Task: estimate the DD-r2SCANH result for tetragonal Al2Se2Te [I41md, No. 109] (pressure: 4 GPa).
Answer: calculated electronic band gap 3.53 eV

Q: What does DFT-HSE06 give for rhombohedral YKS2 [R-3m, No. 166] ((11-20) biaxial strain, ε = +1%)?
A: The calculated electronic band gap is 3.31 eV.
Measurements on YKS2 (R-3m) find a band gap of 4.01 eV (doped, band edge in photoluminescence excitation).

Task: estimate the HLE17 result for Ti3Ru [Immm] (-2% biaxial strain in the (001) plane).
Answer: calculated electronic band gap 0.00 eV

Task: estimate the optB88-vdW result for trigonal Sn3TeS3Se2 [P3m1, No. 156].
Answer: calculated electronic band gap 0.00 eV